First-principles data

With DFT-PBE, we obtain for the (100) surface of In5As2Sb3 (space group I-4m2) (4.6 Å film) an electron affinity of 3.95 eV.
Calculations on a (112̄0)-oriented ordered Mg₀.₅Zn₀.₅Te surface (space group R3m) (d_slab = 8.8 Å) with PBEsol+D3 yield an electron affinity of 3.15 eV.
Calculations on a sheet of alpha-PtO₂ (space group P3̄m1) (4-layer-thick film) with DFT-PBEsol yield an electron affinity of 5.79 eV.
With DFT-PBEsol, we obtain for a (112̄0)-oriented ordered GeS₀.₅Te₀.₅ surface (space group R3m) (d_slab = 4.0 Å) an electron affinity of 4.00 eV.
When CdS (P63mc) is measured, the electron affinity is 4.5 eV (approximate value). Calculations on the (110) surface of zinc-blende CdS (space group F-43m) (10.4 Å film) with PBE+D3 yield an electron affinity of 4.40 eV.
Calculations on the (11-20) surface of CdHgSSe (space group R3m) (6.4 Å film) with DFT-PBEsol yield an electron affinity of 4.47 eV.
Calculations on a (100)-oriented TiSiO₄ surface (space group Cmmm) (d_slab = 12.6 Å) with hybrid DFT (HSE06) yield an electron affinity of 5.85 eV.
With HSE06@PBE, we obtain for the (110) facet of sinoite (Si₂N₂O) (d_slab = 9.4 Å) an electron affinity of 2.52 eV.
With LAK, we obtain for a (100)-oriented ZnSnO₃ surface (space group C2/m) (d_slab = 18.9 Å) an electron affinity of 5.20 eV.
In experiments on SiO2 (amorphous), the electron affinity is 0.9 eV (300 K, approximate). With DFT (r2SCAN), we obtain for the (0001) facet of low quartz (SiO₂) (d_slab = 9.1 Å) an electron affinity of 4.26 eV.
With r²SCAN+D3(BJ), we obtain for a sheet of InGaSe2 (space group R3m) (3 layers) (remark: doubtful) an electron affinity of 4.21 eV.
Calculations on a (001)-oriented ordered Ge₀.₂₅Si₀.₇₅ surface (space group Cmcm) (film thickness: 7.8 Å, termination: H) with DFT-PBEsol yield an electron affinity of 3.52 eV.
With WC, we obtain for a (110)-oriented CsKSe surface (space group F4̄3m) (d_slab = 11.3 Å) an electron affinity of 1.44 eV.
With DFT-PBEsol, we obtain for the (100) surface of GaPO4 (space group I-4) (7.4 Å film) an electron affinity of 5.41 eV.
With hybrid DFT (HSE06), we obtain for the (11-20) surface of CsRbClI (space group R3m) (10.2 Å film) an electron affinity of 1.41 eV.
Calculations on a (101̄0)-oriented LiGaS₂ surface (space group P3̄m1) (d_slab = 18.3 Å) with rSCAN yield an electron affinity of 4.97 eV.
Calculations on a neutral S-on-Pt antisite in a sheet of PtS2 (under +2% of biaxial strain in its plane, 36-atom cell) with DFT (r2SCAN) yield an electron affinity of 4.84 eV.
Calculations on a (100)-oriented ZnSiO₃ surface (space group C2/m) (d_slab = 11.8 Å) with HSE06@PBE yield an electron affinity of 4.47 eV.
With DFT (LDA), we obtain for the (11-20) surface of delafossite LaCuO2 (space group R-3m) (3.9 Å film) an electron affinity of 2.04 eV.
Calculations on a sheet of WSTe with optB86b-vdW (remark: doubtful) yield an electron affinity of 4.59 eV.
Calculations on a (010)-oriented Ge₃SSeTe surface (space group Cm) (d_slab = 7.9 Å) with DFT (LDA) yield an electron affinity of 4.28 eV.
Calculations on a sheet of SnSSe (space group Pm) (2-layer-thick film) with DFT (LDA) (remark: doubtful) yield an electron affinity of 5.42 eV.
With PBE+D3, we obtain for a sheet of ZnCl2 (space group P42/nmc) (2 layers) an electron affinity of 3.62 eV.
Experiment gives CdTe (zinc blende, F-43m) an electron affinity of 4.3 eV. Calculations on a (110)-oriented zinc-blende CdTe surface (space group F4̄3m) (d_slab = 9.3 Å) with hybrid DFT (HSE06) yield an electron affinity of 3.48 eV.
With DFT-PBEsol, we obtain for a (100)-oriented Pb₇S₆Se surface (space group C2/m) (d_slab = 8.6 Å) an electron affinity of 4.02 eV.
With DFT-PBE, we obtain for a (112̄0)-oriented ordered LiTa₀.₅Nb₀.₅O₃ surface (space group R3̄) (d_slab = 7.8 Å) an electron affinity of 4.16 eV.
Experiment gives ZnTe (cubic, F-43m) an electron affinity of 3.53 eV (298 K). Calculations on a (112̄0)-oriented wurtzite ZnTe surface (space group P6₃mc) (d_slab = 8.6 Å) with HSE06@PBE yield an electron affinity of 2.85 eV.
Calculations on a (101̄0)-oriented SnC surface (space group P6₃mc) (film thickness: 9.2 Å, termination: H) with HSEsol yield an electron affinity of 2.35 eV.
With HSE06@PBE, we obtain for neutral Se on the Te site in a sheet of ordered GaTe₀.₅Se₀.₅ (36 atoms per supercell) (remark: doubtful) an electron affinity of 4.05 eV.
Calculations on a sheet of ZrSnS₄ (space group P2/m) (1 layer thick) with DFT-PBEsol yield an electron affinity of 6.34 eV.
Calculations on the (100) surface of Ge4Si (space group C2/m) (17.4 Å film, hydrogen-capped) with HSE06@PBE yield an electron affinity of 3.59 eV.
As measured, Cu2O (cuprite, Pn-3m) has an electron affinity of 3.2 eV. Calculations on a (111)-oriented cuprite Cu₂O surface (d_slab = 5.0 Å) with DFT-PBE yield an electron affinity of 4.49 eV.